r²SCAN+U gives tetragonal CrF₆Rb₂Zn in P4/mmm, No. 123 a cell volume per atom of 14.5 Å^3/atom.

DFT (r2SCAN) gives orthorhombic CsF₅Tl₄ in Cmcm, No. 63 a cell volume per atom of 23.4 Å^3/atom.

r²SCAN+rVV10 gives (AsCl3)(AsF3) in Pmn21 a cell volume per atom of 22.0 Å^3/atom.

As measured, NaO6OsPr2 (P21/c) has a volume of 13.06 Å³/atom (294 K, diffraction). DFT (r2SCAN) predicts that monoclinic NaO₆OsPr₂ in P2₁/c, No. 14 has a cell volume per atom of 13.2 Å^3/atom.

r²SCAN+U predicts that rhombohedral CrF₆Mo in R-3, No. 148 has a cell volume per atom of 12.9 Å^3/atom.

optB86b-vdW predicts that Ta3AsSe5 in Cm has a cell volume per atom of 21.7 Å^3/atom.

DFT (r2SCAN) gives tetragonal BaNaO in P4/nmm, No. 129 a cell volume per atom of 24.9 Å^3/atom.

DFT (PBE) predicts that Th3Sn2Te2 in I213 has a cell volume per atom of 30.3 Å^3/atom.

r²SCAN+U predicts that CoMn3O4 in Pm has a cell volume per atom of 12.9 Å^3/atom.

DFT (r2SCAN) predicts that tetragonal Na₄O₉P₂Sr₂ in I4/mmm, No. 139 has a cell volume per atom of 14.3 Å^3/atom.

DFT (PBE) gives monoclinic BBaCO₆Y in P2₁/m, No. 11 a cell volume per atom of 13.5 Å^3/atom.

r²SCAN+rVV10 predicts that rhombohedral KH₃C₂O₆ in R-3, No. 148 has a cell volume per atom of 10.7 Å^3/atom.

Experimentally, ZnMn2O4 (I41/amd) has a volume of 10.80 Å³/atom (diffraction). r²SCAN+U predicts that spinel zinc manganese oxide has a cell volume per atom of 10.8 Å^3/atom.

DFT (r2SCAN) predicts that monoclinic Al₃CuNi in P2₁/m, No. 11 has a cell volume per atom of 14.0 Å^3/atom.

DFT (r2SCAN) gives trigonal IrLiS₂ in P-3m1, No. 164 a cell volume per atom of 15.9 Å^3/atom.

Measurements on N2NaP (I-42d) find a volume of 10.78 Å³/atom (diffraction). r²SCAN+rVV10 predicts that chalcopyrite-type N₂NaP has a cell volume per atom of 10.7 Å^3/atom.

DFT (r2SCAN) predicts that monoclinic As₂Sc₂Se₂Zr in P2₁/m, No. 11 has a cell volume per atom of 23.4 Å^3/atom.

As measured, Ag2Se (P212121) has a volume of 19.86 Å³/atom (290 K, diffraction). r²SCAN+D4 gives orthorhombic disilver selenide (Ag₂Se) in Pbcm, No. 57 a cell volume per atom of 21.1 Å^3/atom.

DFT (r2SCAN) gives monoclinic O₆Re₂Ti in C2/m, No. 12 a cell volume per atom of 10.4 Å^3/atom.

DFT (PBE) gives orthorhombic FeO₆RbSi₂ in Fdd2, No. 43 a cell volume per atom of 17.4 Å^3/atom.

r²SCAN+rVV10 gives monoclinic N₃P₂RbS in C2/m, No. 12 a cell volume per atom of 17.3 Å^3/atom.

DFT (r2SCAN) gives monoclinic Cs₂K₂O₄Rh in C2/m, No. 12 a cell volume per atom of 21.6 Å^3/atom.

DFT (r2SCAN) gives Pd2Cu4Sn in P4/nmm a cell volume per atom of 14.2 Å^3/atom.

r²SCAN+rVV10 gives orthorhombic CsKPt₃Se₄ in Fmm2, No. 42 a cell volume per atom of 27.2 Å^3/atom.